First-principles data

GGA-PBEsol run on Cu3Au-type PtCu3, under 4.5 GPa finished: longitudinal sound velocity vl (polycrystalline) = 4.831 km/s, S-wave velocity of the polycrystalline material = 2.254 km/s, elastic Debye temperature θD = 329.3 K
PET-OMAD-S (machine-learned potential) run on LiMgPtSn (space group F-43m, cubic) finished: longitudinal sound velocity vl (polycrystalline) = 4.052 km/s, S-wave velocity of the polycrystalline material = 2.122 km/s, elastic Debye temperature θD = 277.6 K
GGA-PBEsol run on metacinnabar (HgS), under 3 GPa finished: longitudinal sound velocity vl (polycrystalline) = 3.408 km/s, S-wave velocity of the polycrystalline material = 1.285 km/s, elastic Debye temperature θD = 149.6 K [expt.: HgS (cinnabar, P3121) at ambient pressure: longitudinal speed of sound = 2.4 km/s, transverse speed of sound = 1.27 km/s; HgS (phase not stated) at ambient pressure: Debye temperature = 152 K (calorimetric, extrapolated to 0 K)]
GGA-PBEsol run on cristobalite-type BPO4 (space group I-4), +1% biaxial strain in the (110) plane finished: longitudinal sound velocity vl (polycrystalline) = 7.029 km/s, S-wave velocity of the polycrystalline material = 4.699 km/s, elastic Debye temperature θD = 691.0 K
GGA-PBEsol run on beta1-Ni3Si finished: longitudinal sound velocity vl (polycrystalline) = 6.961 km/s, S-wave velocity of the polycrystalline material = 3.799 km/s, elastic Debye temperature θD = 578.4 K
GGA-PBEsol run on VWC (space group Pmn21) finished: longitudinal sound velocity vl (polycrystalline) = 6.653 km/s, S-wave velocity of the polycrystalline material = 3.740 km/s, elastic Debye temperature θD = 550.0 K
GGA-PBEsol run on HfScB4 (space group Pmmm) finished: longitudinal sound velocity vl (polycrystalline) = 8.495 km/s, S-wave velocity of the polycrystalline material = 5.567 km/s, elastic Debye temperature θD = 849.5 K
GGA-PBEsol run on B20 CoSi (space group P213), at 3 GPa finished: longitudinal sound velocity vl (polycrystalline) = 7.913 km/s, S-wave velocity of the polycrystalline material = 4.389 km/s, elastic Debye temperature θD = 666.3 K [expt.: CoSi (B20, P213) at ambient pressure: Debye temperature = 625 K (from elastic constants)]
GGA-PBEsol run on Cu4I3Br (space group P-43m, cubic) finished: longitudinal sound velocity vl (polycrystalline) = 3.442 km/s, S-wave velocity of the polycrystalline material = 1.603 km/s, elastic Debye temperature θD = 183.4 K
PET-OMAD-S (machine-learned potential) run on MgCu2-type YNi2 finished: longitudinal sound velocity vl (polycrystalline) = 4.972 km/s, S-wave velocity of the polycrystalline material = 2.601 km/s, elastic Debye temperature θD = 353.5 K [expt.: YNi2 (F-43m): Debye temperature = 295 K (polycrystal, calorimetric, Cp/T against T² below 4 K)]
PET-OMAD-S (machine-learned potential) run on VRuSi (space group F-43m, cubic) finished: longitudinal sound velocity vl (polycrystalline) = 6.187 km/s, S-wave velocity of the polycrystalline material = 2.420 km/s, elastic Debye temperature θD = 330.9 K
GGA-PBEsol run on Zr3TiC4 (space group Pm-3m, cubic) finished: longitudinal sound velocity vl (polycrystalline) = 8.584 km/s, S-wave velocity of the polycrystalline material = 5.198 km/s, elastic Debye temperature θD = 744.7 K
LDA run on rock-salt BaSe (space group Fm-3m) finished: longitudinal sound velocity vl (polycrystalline) = 3.825 km/s, S-wave velocity of the polycrystalline material = 2.152 km/s, elastic Debye temperature θD = 219.6 K
GGA-PBE run on CsK3I4 (space group Pm-3m) finished: longitudinal sound velocity vl (polycrystalline) = 2.308 km/s, S-wave velocity of the polycrystalline material = 1.272 km/s, elastic Debye temperature θD = 114.1 K
GGA-PBEsol run on antiperovskite Sr3NSb (space group Pm-3m), +0.8% biaxial strain in the (111) plane finished: longitudinal sound velocity vl (polycrystalline) = 4.584 km/s, S-wave velocity of the polycrystalline material = 2.888 km/s, elastic Debye temperature θD = 314.2 K
GGA-PBEsol run on Ga2AlP2As (space group Cm, monoclinic) finished: longitudinal sound velocity vl (polycrystalline) = 5.995 km/s, S-wave velocity of the polycrystalline material = 3.448 km/s, elastic Debye temperature θD = 413.0 K
PET-OMat-S (machine-learned potential) run on Mo3Ag (space group Pm-3n, cubic) finished: longitudinal sound velocity vl (polycrystalline) = 5.084 km/s, S-wave velocity of the polycrystalline material = 2.017 km/s, elastic Debye temperature θD = 269.9 K
GGA-PBEsol run on CaB6 (space group Pm-3m, cubic) finished: longitudinal sound velocity vl (polycrystalline) = 10.36 km/s, S-wave velocity of the polycrystalline material = 5.843 km/s, elastic Debye temperature θD = 896.9 K [expt.: Debye temperature = 700 K (diffraction, x-ray)]
PET-OMAD-S (machine-learned potential) run on B20 PtAl, under 5 GPa finished: longitudinal sound velocity vl (polycrystalline) = 4.885 km/s, S-wave velocity of the polycrystalline material = 2.449 km/s, elastic Debye temperature θD = 339.0 K
MACE-MPA-0 (machine-learned potential) run on Ir2Sb (space group Fm-3m) finished: longitudinal sound velocity vl (polycrystalline) = 4.080 km/s, S-wave velocity of the polycrystalline material = 1.900 km/s, elastic Debye temperature θD = 241.6 K
PET-MAD-S 1.6 (machine-learned potential) run on LuLi (space group Pm-3m, cubic), cell parameters taken from LuAu finished: longitudinal sound velocity vl (polycrystalline) = 4.109 km/s, S-wave velocity of the polycrystalline material = 1.971 km/s, elastic Debye temperature θD = 237.9 K
PET-OMAD-S (machine-learned potential) run on WRe (space group Pm-3m, cubic) finished: longitudinal sound velocity vl (polycrystalline) = 4.717 km/s, S-wave velocity of the polycrystalline material = 2.122 km/s, elastic Debye temperature θD = 287.9 K [expt.: W0.50Re0.50 (alloy, D8b (sigma), P42/mnm): Debye temperature = 327 K (calorimetric, low-temperature limit)]
GGA-PBEsol run on AlBN2 (space group R3m, rhombohedral), under biaxial strain of -3% in the (11-20) plane finished: longitudinal sound velocity vl (polycrystalline) = 11.67 km/s, S-wave velocity of the polycrystalline material = 6.281 km/s, elastic Debye temperature θD = 1049 K
GGA-PBEsol run on zinc-blende ZnS (space group F-43m, cubic) finished: longitudinal sound velocity vl (polycrystalline) = 5.441 km/s, S-wave velocity of the polycrystalline material = 2.859 km/s, elastic Debye temperature θD = 355.1 K [expt.: longitudinal speed of sound = 5.51 km/s (β), transverse speed of sound = 2.78 km/s (from the shear modulus and density), Debye temperature = 350 K (zinc blende, from elastic constants)]